the osmium thallium bromide OsTlBr6 in #166 (under uniaxial strain of +1.5% in the [11-20] direction) was studied in DFT (PBEsol), where its maximum spin magnetic moment on a single atom equals 1.609 μB, its E(ε) − E(0) equals 0.032 meV atom⁻¹ and its tension-positive uniaxial stress equals 0.036 GPa.
Within MACE-MPA-0 (machine-learned potential), Si3C2Sn in P3m1 (-0.75% biaxial strain in the (0001) plane) is found to have a mean atomic volume of 15.5 Å³ per atom.
Within DFT-LDA, Pb5SSe4 in Immm (remark: doubtful: it includes the strain energy of another functional's geometry) is found to have a ΔHf of -0.52 eV per atom.
Within HSE06 hybrid DFT, Ag2CdGeSe3Te in #8 (+1% strain along the [100] axis, no transverse cell relaxation) is found to have a calculated direct band gap of 0.719 eV, an E(ε) − E(0) of 0.576 meV atom⁻¹ and a tension-positive uniaxial stress of 0.734 GPa.
Within HSE06 hybrid DFT, rhombohedral BFO in #161 (+3.6% shear, axes [1-100] and [11-20]) is found to have a mean nearest-neighbour (NN) spacing of 1.998 Å, a shortest Fe nearest-neighbour distance of 1.938 Å and a first-shell Fe bond distance (max.) of 2.170 Å.
Within r2SCAN meta-GGA, the cadmium platinum silicide CdPtSi in #62 (at the lattice parameters of MgPtSi) is found to have a mean nearest-neighbour (NN) spacing of 2.542 Å and a mean Cd-site bond distance (CN = 16) of 3.062 Å.
Within PET-MAD-S 1.6+D3(BJ) (machine-learned potential), C4H10N2O4 in Pccn (+1% biaxial strain in the (010) plane) is found to have a mean atomic volume of 8.5 Å³ per atom. Experimentally, unstrained C4H10N2O4 (Pccn) has a volume of 8.60 Å³/atom (293 K, diffraction).
the tungsten vanadium carbide WV2C in #63 (under uniaxial strain of +2% in the [100] direction) was studied in r2SCAN meta-GGA, where its unit-cell parameter a equals 3.085 Å, its lattice parameter b equals 8.625 Å, its unit-cell parameter c equals 6.849 Å, its mass per unit volume equals 10.85 g cm⁻³, its mean nearest-neighbour (NN) spacing equals 2.224 Å and its shortest V nearest-neighbour distance equals 2.166 Å.
Within BEEF-vdW, the Ti-Mo-Ir-Co compound TiMoIr2Co4 in #65 is found to have a density of electronic states g(E) within roughly 0.2 eV on either side of the Fermi level of 0.750 states/eV per atom.
Cd5HgSTe5 in Pmm2 was studied in r2SCAN meta-GGA, where its ΔHf equals -0.52 eV per atom.
Within r2SCAN meta-GGA, GaAlBSb3 in #8 is found to have a calculated direct band gap of 0.579 eV.
the palladium tin selenide PdSnSe4 in #14 was studied in r2SCAN+rVV10, where its minimum Pd–neighbor distance d_min equals 2.490 Å.